Simulation summary

According to PBEsol, a sheet of Na2ReI3Br3 has an ionization potential of 6.04 eV.

According to HSE06@PBE, the (112̄0) facet of InGaAlN₃ (indium gallium aluminum nitride) [P3m1] (slab thickness = 6.5 Å) has an ionization potential of 6.25 eV.

At the PBEsol level, the (112̄0) facet of Pb₄SnTe₅ (lead tin telluride) [R3̄m] (slab thickness = 9.1 Å) shows an ionization potential of 4.66 eV.

At the HSE06 level, the (010) surface of TiSiO4 [Cmmm] (15.9 Å film) shows an ionization potential of 8.59 eV.

According to PBEsol, a (101)-oriented slab of lithium magnesium nitride (thickness ≈ 12 Å, K substituted for the outermost Li) has an ionization potential of 1.47 eV.

At the PBE level, the (101̄0) facet of wurtzite zinc oxide (slab thickness = 8.4 Å) shows an ionization potential of 5.81 eV. When it is measured, the ionisation energy is 8 eV ((10-10) face).

According to PBEsol, the (112̄0) facet of Ga1 In1 P1 Sb1 [P3m1] (slab thickness = 4.2 Å) has an ionization potential of 5.28 eV.

At the r2SCAN+D3(BJ) level, the (010) surface of MgCd3O4 [Amm2] (8.7 Å film) (remark: doubtful: the cells may differ in a second way, such as a distortion that only some of them made, so their differences needn't come from the stated change) shows an ionization potential of 5.40 eV.

According to r2SCAN+D4, a two-dimensional crystal of rhombohedral bismuth telluride (1L) has an ionization potential of 5.63 eV. Measurements on Bi2Te3 (R-3m) find an ionisation energy of 5.3 eV (photoemission threshold).

At the PBE level, the (001) facet of scheelite hafnium germanate (slab thickness = 5.3 Å) shows an ionization potential of 7.34 eV.

At the HSE06 level, the (110) surface of half-Heusler LiCdAs [F-43m] (4.5 Å film) shows an ionization potential of 4.70 eV.

At the LDA level, a two-dimensional crystal of In2 S1 Se1 [P6₃mc] (1L) (remark: doubtful) shows an ionization potential of 6.20 eV.

At the HSE06@PBE level, a sheet of As2S3 shows an ionization potential of 6.29 eV.

At the HSE06 level, a (110)-oriented slab of indium bismuthide (thickness ≈ 10 Å, As substituted for the outermost Bi) shows an ionization potential of 4.86 eV.

According to PBE, a (10-10) film of InAs (about 8 Å thick, with Sb for the outermost As) has an ionization potential of 4.25 eV.

At the PBE level, a (001)-oriented slab of sodium thiophosphate (thickness: approx. 14 Å, indexing: ordered cell) shows an ionization potential of 5.81 eV.

According to PBE, the (0001) surface of alpha-quartz GeO2 [P3121] (7.7 Å film) has an ionization potential of 8.21 eV.

At the PBE level, the (112̄0) facet of Ge1 S6 Sr1 Te1 [P312] (slab thickness = 6.3 Å) (remark: doubtful: the cells may differ in a second way, such as a distortion that only some of them made, so their differences needn't come from the stated change) shows an ionization potential of 6.37 eV.

At the WC level, the (010) facet of marcasite-type osmium diphosphide (slab thickness = 5.9 Å) shows an ionization potential of 5.11 eV.

At the HSE06@PBE level, the (100) surface of rutile SnO2 [P42/mnm] (11.9 Å film) shows an ionization potential of 9.36 eV. In experiments on SnO2 (P42/mnm), the ionisation energy is 8.6 eV.

At the r2SCAN+rVV10 level, a two-dimensional crystal of alpha-germanium selenide (layer count 3) shows an ionization potential of 4.71 eV. When GeSe (orthorhombic (GeS-type, Pnma)) is measured, the ionisation energy is 5.47 eV (photoemission).

According to PBE, the (0001) surface of Y2O3 [R-3c] (7.6 Å film) has an ionization potential of 3.97 eV.

According to PBE, the (110) facet of YScN₂ (yttrium scandium nitride) [P4/mmm] (slab thickness = 11.7 Å) has an ionization potential of 3.16 eV.

According to HSE06@PBE, the (101̄0) facet of alpha-sodium disulfide (slab thickness = 11.1 Å) has an ionization potential of 4.45 eV.